Calculated properties

M'-type gadolinium tantalate was studied in optB88-vdW+U+SOC, where its magnetic moment equals 1.2 μB per atom. In the lab, GdTaO4 (C2/c) shows a saturation moment per atom of 1.147 μB (powder, saturating magnetisation at 2 K and 9 T).